r2SCAN+rVV10 predicts that LiLu2CuTe4 in No. 2 has a calculated energy band gap of 1.09 eV.

HSE gives Sn3(PO4)F3 in R3 a calculated energy band gap of 4.75 eV. As measured, it has an optical gap of 4.31 eV (at room temperature, by diffuse reflectance, on a powder).

r²SCAN gives RbNaP3 in No. 69 a calculated energy band gap of 0.40 eV.

GW (G0W0@r2SCAN) gives TlSbS2 (thallium antimony disulfide) in No. 6 (start: r²SCAN) a calculated energy band gap of 1.13 eV. Experiment gives TlSbS2 (P-1) a band gap of 1.42 eV (thermal gap, conductivity vs temperature).

r²SCAN gives Y3CSb in No. 221 a calculated energy band gap of 0.00 eV.

r²SCAN gives chalcostibite copper antimony disulphide a calculated energy band gap of 0.97 eV. Measurements on CuSbS2 (Pnma) find a band gap of 1.5 eV (approximate).

DD-r2SCANH with spin-orbit coupling predicts that GaRhO3 in C2/m has a calculated energy band gap of 3.30 eV.

r²SCAN gives Li3YF6 in No. 31 a calculated energy band gap of 7.71 eV.

r²SCAN predicts that CaTlIn in P63mc has a calculated energy band gap of 0.00 eV.

HSE gives IrSiP in No. 31 a calculated energy band gap of 0.47 eV.

HSE gives LuCl3 in P63/mmc a calculated energy band gap of 4.89 eV.

r²SCAN gives ZrV2H3 in No. 160 a calculated energy band gap of 0.00 eV.

DD-r2SCANH with spin-orbit coupling predicts that MgGeO3 (magnesium metagermanate) in No. 12 has a calculated energy band gap of 6.57 eV. In experiments on MgGeO3 (Pbca), the optical gap is 5.68 eV (polycrystal, 295 K, diffuse reflectance).

r2SCAN+rVV10 predicts that K2GaAlTe4 in No. 121 has a calculated energy band gap of 1.82 eV.

HSE predicts that RbGeBr3 in R3c has a calculated energy band gap of 1.67 eV. In the lab, RbGeBr3 (perovskite) shows a band gap of 2.74 eV.

HSE gives Mg(IO3)2 in P3 a calculated energy band gap of 4.84 eV.